DFT results

At the AM05 level, tetragonal KLaTiO₄ (P4/nmm, tetragonal) shows a V/N of 14.2 Å^3/atom. In experiments on it, the volume is 14.20 Å³/atom (298 K, diffraction).